AsCa2GaGe (space group No. 11)
functional: DFT-r2SCAN
volume: 26.0 Å³ per atom

Br4Cs2F2Ge (space group No. 139)
functional: DFT-HSE06
volume: 34.0 Å³ per atom

AsNa6PS8 (space group No. 6)
functional: N12
volume: 25.9 Å³ per atom

LaMgSn (space group No. 69)
functional: vdW-DF-C09
volume: 28.1 Å³ per atom

Cd2Hg4Mg2SeTe7 (space group No. 107)
functional: PET-OMat-S (machine-learned potential)
volume: 28.1 Å³ per atom

Ag6Al2Ga4S7Se5 (space group No. 1)
functional: PET-OMat-S+D3(BJ) (machine-learned potential)
volume: 22.3 Å³ per atom

Ni2Sc2Se7 (space group No. 227)
functional: DFT-r2SCAN
volume: 20.5 Å³ per atom

GaLa2Si5 (space group No. 38)
functional: DFT-r2SCAN
volume: 20.3 Å³ per atom

Ti2TaMo2 (space group R-3m)
functional: SCAN+rVV10
volume: 16.1 Å³ per atom

wurtzite AlAs (space group P63mc)
functional: DFT-PBEsol
volume: 22.9 Å³ per atom
experiment: AlAs (F-43m): volume = 22.67 Å³/atom (diffraction)

Sc2TiNbGe2 (space group P-4m2)
functional: DFT-PBEsol
volume: 18.2 Å³ per atom

Hf2WSi2 (space group P4/mbm)
functional: SevenNet-l3i5 (machine-learned potential)
volume: 16.8 Å³ per atom

Ag2Si2Zn (space group No. 12)
functional: r²SCAN+D3(BJ)-ATM
volume: 17.7 Å³ per atom

α-O3U (space group No. 164)
functional: DFT-r2SCAN
volume: 12.8 Å³ per atom
experiment: O3U (Pm-3m): volume = 17.82 Å³/atom (diffraction)

V8Al (space group I4/mmm)
functional: DFT-r2SCAN
volume: 13.6 Å³ per atom

Al4As3InSb2 (space group No. 8)
functional: DFT-HSE06
volume: 26.3 Å³ per atom

C4K3O4Rb (space group No. 38)
functional: DFT-HSE06
volume: 17.4 Å³ per atom

In2AlGa2P3S3 (space group Pmm2)
functional: DFT-PBEsol
volume: 22.9 Å³ per atom

HfWPd2Si2 (space group Pmn21)
functional: SevenNet-0 (machine-learned potential)
volume: 15.3 Å³ per atom

GaV2 (space group No. 69)
functional: PET-MAD-S 1.6 (machine-learned potential)
volume: 13.7 Å³ per atom

Hf3In2Ir2PdZn (space group No. 38)
functional: DFT-r2SCAN
volume: 18.0 Å³ per atom

Hf2NZr (space group No. 65)
functional: SevenNet-l3i5 (machine-learned potential)
volume: 17.8 Å³ per atom

Co3MnNi3Pd (space group No. 6)
functional: DFT-r2SCAN
volume: 11.7 Å³ per atom

CuHf4Zn3 (space group No. 123)
functional: DFT-r2SCAN
volume: 17.4 Å³ per atom

ordered SnS1.2Se0.8 (space group No. 12)
functional: r²SCAN+D3(BJ)
volume: 24.4 Å³ per atom

La5P4S (space group No. 139)
functional: DFT-PBEsol
volume: 26.3 Å³ per atom

Ta3NbW3 (space group Amm2)
functional: PET-MAD-S 1.6 (machine-learned potential)
volume: 17.1 Å³ per atom

As4Hf2Ni4Zr (space group No. 121)
functional: DFT-r2SCAN
volume: 17.2 Å³ per atom

GeMn2Nb (space group No. 40)
functional: DFT-PBEsol
volume: 12.9 Å³ per atom

CsKNiCl5 (space group Imm2)
functional: DFT-HSE06
volume: 31.8 Å³ per atom

GeO4Pb (space group No. 30)
functional: TM
volume: 11.6 Å³ per atom

S8Sn2TiV (space group No. 10)
functional: rVV10
volume: 21.3 Å³ per atom